First-principles data

Sc₂PtAgAl₄ (Amm2)
functional: DFT (PBEsol)
mean atomic volume: 17 Å3/atom

La₄NiPdN₄ (Cmmm)
functional: DFT (PBEsol)
mean atomic volume: 17 Å3/atom

InSbS2 (C2/m)
functional: PET-MAD-S 1.6 (machine-learned potential)
mean atomic volume: 27 Å3/atom

Sc₂MnCo₃ (P-3m1)
functional: DFT (PBEsol)
mean atomic volume: 13 Å3/atom

Pd₆NiGa (P4/mmm)
functional: DFT (PBEsol)
mean atomic volume: 14 Å3/atom

MnFe5PtNi (Amm2)
functional: DFT (PBEsol)
mean atomic volume: 12 Å3/atom

C₂₀H₂₀S₂ (P-1), at 0.5 GPa
functional: HSE06+D3
mean atomic volume: 9 Å3/atom
expt.: C20H20S2 (P-1) at ambient pressure: volume 10.03 Å³/atom (300 K, diffraction)

Ca₃Al₃Sn₂NbO₁₄ (P321)
functional: DFT (r2SCAN)
mean atomic volume: 13 Å3/atom

KAlO2 (Pbca), -1.6% biaxial strain in the (001) plane
functional: MACE-MPA-0+D3(BJ) (machine-learned potential)
mean atomic volume: 14 Å3/atom
expt.: unstrained KAlO2 (Pbca): volume 14.35 Å³/atom (diffraction)

Na₂AuGaF₆ (C2/m)
functional: hybrid DFT (HSE06)
mean atomic volume: 15 Å3/atom

Sc₃Ni₂Ag (P4/mmm), +1.2% biaxial strain in the (100) plane
functional: PET-OMAD-S (machine-learned potential)
mean atomic volume: 17 Å3/atom

ordered Cs₀.₇₅Rb₀.₂₅SnBi (Cm), -4.5% uniaxial strain along [001]
functional: DFT (PBEsol)
mean atomic volume: 41 Å3/atom

PdCo₃ (P-6m2)
functional: MACE-MPA-0 (machine-learned potential)
mean atomic volume: 12 Å3/atom

ordered CdS₀.₂₅Se₀.₅Te₀.₂₅ (P-4m2), +1% uniaxial strain along [001]
functional: PET-OMAD-S+D3(BJ) (machine-learned potential)
mean atomic volume: 28 Å3/atom

Sr₂Pt₄Si₃ (I-4m2)
functional: LAK
mean atomic volume: 20 Å3/atom

V₅Cu (P4/mmm)
functional: hybrid DFT (HSE06)
mean atomic volume: 13 Å3/atom

VTi₂Si₂C₅ (P3m1), -1.5% biaxial strain in the (11-20) plane
functional: DFT (PBEsol)
mean atomic volume: 11 Å3/atom

GeAs₄STe₆ (P-3m1), +1% biaxial strain in the (0001) plane
functional: rev-vdW-DF2
mean atomic volume: 27 Å3/atom

Sc₃Hf₂N₄ (R-3m), -1% uniaxial strain along [0001]
functional: DFT (PBEsol)
mean atomic volume: 13 Å3/atom

BeCu₄S₅ (R3m)
functional: DFT (PBEsol)
mean atomic volume: 16 Å3/atom

Al₂GaP₂As (I4mm)
functional: DFT (r2SCAN)
mean atomic volume: 17 Å3/atom

Sr3MgFe2O9 (P-3m1)
functional: MACE-MPA-0 (machine-learned potential)
mean atomic volume: 12 Å3/atom

Ag₂S₃ (R-3m)
functional: DFT (LDA)
mean atomic volume: 17 Å3/atom

In₅AlP₅As (P3m1)
functional: PET-OMAD-S (machine-learned potential)
mean atomic volume: 25 Å3/atom